First-principles data

ThTe3 in P21/m by r2SCAN+rVV10 → incompressibility 27 GPa
MgTiO3 in P-1 by r2SCAN meta-GGA → incompressibility 75 GPa [measured: MgTiO3 (R-3): bulk modulus = 161 GPa (single crystal, high-pressure single-crystal X-ray diffraction)]
Ta3W in Immm by r2SCAN meta-GGA → incompressibility 227 GPa
ScHfCu2Al4 in Amm2 by r2SCAN meta-GGA → incompressibility 117 GPa
V6FeNi in Pm-3 by r2SCAN meta-GGA → incompressibility 199 GPa
tetragonal CsN3 in I4/mcm by r2SCAN meta-GGA → incompressibility 18 GPa [measured: bulk modulus = 18 GPa (powder, 295 K, synchrotron XRD in a diamond anvil cell)]
CaLa2CoO6 in P-1 by r2SCAN+U → incompressibility 140 GPa
Ti3PtGa2 in P4/mmm by r2SCAN meta-GGA → incompressibility 146 GPa